BEEF-vdW gives tetragonal Ca3MgCu2 in P4/mmm (under biaxial strain of +0.5% in the (100) plane) a volume of 26.3 Å³ per atom.
LAK predicts that tetragonal Cd4SeSPo2 in I-4 has a volume of 34.2 Å³ per atom.
r²SCAN predicts that tetragonal Ni6SiSb in P4/mmm has a volume of 11.5 Å³ per atom.
r²SCAN gives tetragonal VMnGa in I4mm (+0.75% [001] uniaxial strain) a volume of 12.5 Å³ per atom.
r²SCAN gives orthorhombic K2OsO2BrCl3 in Fmm2 a volume of 24.6 Å³ per atom.
GAM gives monoclinic ordered Sn0.25Si0.75 in C2/m a volume of 23.5 Å³ per atom.
r²SCAN predicts that K2CdFCl3 in Immm has a volume of 26.0 Å³ per atom.
SCAN predicts that MnTe in F-43m has a volume of 31.8 Å³ per atom. In the lab, MnTe (P63/mmc) shows a volume of 25.20 Å³/atom (diffraction).
r²SCAN gives cubic RbCaIrH6 in F-43m a volume of 12.8 Å³ per atom.
HSE gives rhombohedral La6BiSe12 in R-3 a volume of 31.2 Å³ per atom.
PET-OMat-S (machine-learned potential) predicts that 9R-BaSiO3 has a volume of 12.3 Å³ per atom.
HSE gives orthorhombic TaNb2Mn in Immm a volume of 16.1 Å³ per atom.
SOGGA11-X predicts that TeO3 in R-3c has a volume of 11.4 Å³ per atom. In experiments on it, the volume is 11.27 Å³/atom (diffraction).
GGA-PBEsol gives K3ZnF6 in P-1 a volume of 16.3 Å³ per atom.
LDA gives tetragonal Ti2MoGa in P4/mmm a volume of 14.9 Å³ per atom.
SevenNet-l3i5 (machine-learned potential) predicts that monoclinic NiAg3In2 in P2/m has a volume of 18.2 Å³ per atom.
LDA predicts that tetragonal TaNi2Si3 in P-4m2 has a volume of 13.8 Å³ per atom.
PET-MAD-S 1.6 (machine-learned potential) gives monoclinic Cd3Zn2STe4 in Cm (under biaxial strain of -2.4% in the (010) plane) a volume of 29.5 Å³ per atom.
MACE-MPA-0+D3(BJ) (machine-learned potential) gives β-C2H2O4 (under an applied pressure of 4 GPa) a volume of 8.9 Å³ per atom. Experiment gives C2H2O4 (P21/c) at ambient pressure a volume of 9.65 Å³/atom (192 K, diffraction).
HISS+SOC predicts that Si4GeSn3 in Amm2 has a volume of 25.1 Å³ per atom.
r²SCAN gives CdGaSbSe in R3m (-3% biaxial strain in the (0001) plane) a volume of 27.7 Å³ per atom.
r²SCAN gives Ca4BiTeSBr in I-4m2 a volume of 29.8 Å³ per atom.
rVV10 gives orthorhombic GaCl in Cmcm (+1.6% [001] uniaxial strain) a volume of 25.7 Å³ per atom.
AM05 predicts that cubic AlSe in Fm-3m has a volume of 19.7 Å³ per atom.